According to rVV10, InBiCl6 (space group P312) (remark: without LO-TO splitting) has a highest Γ-point phonon frequency of 244 1/cm. At the PET-OMat-S (machine-learned potential) level, LaYCu2 (space group P4/mmm) shows an elastic tensor component C44 of 23.82 GPa, a polycrystalline Poisson's ratio ν (Hill average) of 0.326, a longitudinal wave speed cL in a polycrystal of 3.781 km/s, a vt (polycrystal) of 1.921 km/s and a Debye temperature ΘD from the average sound velocity of 226.8 K. At the MACE-MPA-0 (machine-learned potential) level, BaYAuTe3 (space group Cmcm) shows a Voigt–Reuss–Hill shear modulus of 14.46 GPa, a VRH-averaged elastic modulus E of 38.06 GPa, a polycrystalline Poisson's ratio ν (Hill average) of 0.316, a longitudinal wave speed cL in a polycrystal of 2.793 km/s, a vt (polycrystal) of 1.448 km/s and a Debye temperature ΘD from the average sound velocity of 151.4 K. According to PBEsol, TiAgIn (space group P63/mmc) has an elastic tensor component C33 of 185.4 GPa, an elastic tensor component C44 of 41.51 GPa, a direction-averaged Drude plasma frequency of 3.903 eV, an intraband plasma frequency ωp (E ∥ ab) of 2.368 eV, a Drude plasma energy ħω_p along the c axis of 5.873 eV and a direction-averaged ρλ of 10.66 10⁻¹⁶ Ω m². At the mBEEF level, NaGaSi (space group P63/mmc) shows a V/N of 22.7 Å³ per atom. According to B3PW91, LiLaTe2 (space group R-3m) has a calculated band gap of 2.10 eV. At the HSE12 level, V4GaGeC2 (space group P-6m2) shows an incompressibility of 209 GPa. At the r2SCAN level, LuTiNO2 (space group I212121) shows a mean clamped-ion dielectric constant of 7.131 and an isotropically averaged refractive index n(λ → ∞) of 2.671. At the r2SCAN level, SrNiSiN (space group P4/nmm) (same cell size and shape as SrNiGeN) (remark: doubtful) shows a density of states within about 0.2 eV of the Fermi energy of 0.290 states/eV per atom. According to PET-OMat-S (machine-learned potential), Zr6GaGe (space group P-6m2) (remark: without LO-TO splitting) has a highest Γ-point phonon frequency of 207 1/cm. According to HSE06, CaGe3S4 (space group Pm) ((010) biaxial strain, ε = +2.4%) has a calculated lowest direct bandgap of 1.179 eV. According to HSE06+D3(BJ), zirconium disulphide (space group P63mc) has a V/N of 21.6 Å³ per atom. At the LDA level, CaAg2Ge2 (space group I4/mmm) (+2% strain along [110], no Poisson relaxation) shows a density of states within about 0.2 eV of the Fermi energy of 0.304 states/eV per atom. At the rVV10 level, GaSbSe4 (space group P-42c) shows an enthalpy of formation of -0.17 eV/atom. According to SevenNet-0 (machine-learned potential), TaTiVCu (space group Ama2) has a V/N of 15.2 Å³ per atom. At the MACE-MPA-0 (machine-learned potential) level, RbYRuH6 (space group F-43m) (remark: doubtful: the cell is unstable against strain in DFT) shows a Voigt–Reuss–Hill shear modulus of 8.59 GPa, a VRH-averaged elastic modulus E of 24.58 GPa, an elastic tensor component C11 of 106.1 GPa, an elastic tensor component C12 of 35.23 GPa, an elastic tensor component C44 of 1.36 GPa and a polycrystalline Poisson's ratio ν (Hill average) of 0.430. According to PBEsol, W2VSi2Ge (space group Cmmm) has an enthalpy of formation of 0.06 eV/atom. At the MACE-MPA-0 (machine-learned potential) level, Na2AgAsS4 (space group I-4) shows a V/N of 23.5 Å³ per atom. At the PET-OMAD-S (machine-learned potential) level, BAl6P6As (space group R3m) shows a min. optical phonon freq. at Γ (imag. as negative) of 48.29 1/cm. At the r2SCAN level, CaAg2Ga (space group R-3m) shows a lattice constant a of 4.555 angstrom, a c of 14.56 angstrom, a D_calc of 6.198 g/cm³ and a mean nearest-neighbor separation of 2.778 angstrom. At the PBEsol level, ScZrGa4 (space group F-43m) shows a direction-averaged Drude plasma frequency of 2.399 eV, a direction-averaged ρλ of 27.06 10⁻¹⁶ Ω m², a polycrystalline Poisson's ratio ν (Hill average) of 0.215, a longitudinal wave speed cL in a polycrystal of 5.548 km/s, a vt (polycrystal) of 3.343 km/s and a Debye temperature ΘD from the average sound velocity of 430.1 K. At the r2SCAN level, Tl2GeS (space group I-42d) shows a V/N of 30.4 Å³ per atom. According to r2SCAN, Ti2GaP (space group R-3m) has a D_calc of 4.985 g/cm³, a mean nearest-neighbor separation of 2.490 angstrom, a lattice constant a of 3.412 angstrom, a c of 19.47 angstrom and an average nearest-neighbor distance at the 6-coordinate Ti site of 2.557 angstrom. At the DD-RSH-CAM level, CaCdAg4S4 (space group C2/m) shows a calculated lowest direct bandgap of 1.147 eV. At the r2SCAN level, SrCa2SSe2 (space group Immm) shows a min. optical phonon freq. at Γ (imag. as negative) of 110.3 1/cm, a mean clamped-ion dielectric constant of 4.807 and an isotropically averaged refractive index n(λ → ∞) of 2.193. At the PBEsol level, Co3Ag2Al (space group C2/m) shows a min. optical phonon freq. at Γ (imag. as negative) of 98.84 1/cm. At the HSE06 level, MoRh (space group P4/mmm) shows a density of states within about 0.2 eV of the Fermi energy of 0.363 states/eV per atom and a mean magnitude of the group velocity on the Fermi surface of 9.838 10⁵ m/s. According to GW (G0W0@r²SCAN), Ge2C3 (space group C2/m) (same cell size and shape as Si2C3) has a calculated lowest direct bandgap of 1.406 eV. As measured, Pb (P63/mmc) has a = 3.48, c = 5.59 Å (diffraction). As measured, Pb (Fm-3m) has a density of 11.35 g/cm³ (at STP). According to PBEsol, hexagonal close-packed elemental lead (initial structure: hcp) has a D_calc of 11.58 g/cm³, a mean nearest-neighbor separation of 3.465 angstrom, a lattice constant a of 3.465 angstrom, a c of 5.714 angstrom and a minimum distance from Pb to any other atom of 3.465 angstrom. According to Stillinger-Weber (force field), CdHgZn2Te4 (space group P3m1) has an elastic tensor component C44 of 15.58 GPa, a polycrystalline Poisson's ratio ν (Hill average) of 0.326, a longitudinal wave speed cL in a polycrystal of 3.395 km/s, a vt (polycrystal) of 1.724 km/s and a Debye temperature ΘD from the average sound velocity of 183.2 K. At the SCAN+rVV10 level, La2InAl (space group P4/mmm) shows a V/N of 28.9 Å³ per atom. According to r2SCAN, V2Fe (space group Cmcm) (same cell size and shape as Ti2Fe) (remark: doubtful; without LO-TO splitting) has a highest Γ-point phonon frequency of 270 1/cm.